DFT results

crystal & symmetry & system & method & remark & result & experiment \\
\hline
monoclinic HfZrMo2C4 & C2/m & - & PBEsol & - & V/N 11.2 Å^3/atom & - \\
YZrCl2 & - & sheet, +3.6% biaxial strain in its plane & r2SCAN & doubtful & electron work function 4.82 eV & - \\
Pt & - & (111) biaxial strain, ε = +1.2% & LDA & - & lattice parameter along the a axis 3.915 angstrom; density 21.60 g/cm3; average distance from each atom to its closest neighbor 2.744 angstrom; minimum first-shell distance around Pt 2.744 angstrom; maximum distance from Pt to its first-shell neighbors 2.792 angstrom; (111) out-of-plane strain -1.407 % & unstrained Pt (cubic, Fm-3m): density 21450 kg/m³, or 21.45 g/cm³ (293 K); unstrained Pt (face-centered cubic, Fm-3m): a = 3.923 Å \\
elpasolite Rb2KInF6 & - & (001) biaxial strain, ε∥ = +3.6%, ε⊥ = 0 & r2SCAN & - & electron effective mass m* 0.57 m0 & - \\
tetragonal OsTcO6 & P4/mmm & 16 GPa & RPBE & - & V/N 12.7 Å^3/atom & - \\
tetragonal MnCo2Pd & P4mm & - & PBEsol & - & magnetic moment per atom 1.85 μB per atom & - \\
Ge4S2SeTe & Pm & - & r2SCAN & doubtful: it includes the strain energy of another functional's geometry & E_form -0.16 eV per atom & - \\
wurtzite ZnTe & P6_3mc & (0001) biaxial strain, ε = +0.8% & HSE06 & - & calculated bandgap 1.74 eV & ZnTe (P63mc): band gap 2.3 eV (nanostructure, micro-photoluminescence of single nanowires at room temperature) \\
vacancy-ordered double perovskite Cs2SnBr6 & Fm-3m & - & GW (G₀W₀@PBE) & - & calculated bandgap 3.22 eV & - \\
cubic Si & I-43m & 0.5 GPa & PBEsol & - & calculated direct band gap 1.383 eV & Si (Fd-3m) at ambient pressure: smallest direct gap 3.5 eV (approximate value) \\
monoclinic In4HfZrSi2O14 & Cm & - & LDA & - & average nearest-neighbor distance at the 6-coordinate In site 2.183 angstrom & - \\
HfZrN2 & Pmma & - & PBEsol & - & average DOS within approximately ±0.4 eV of the Fermi level 0.253 states/eV per atom; energy per atom referenced to the C2/m atomic arrangement 3.594 meV/atom & - \\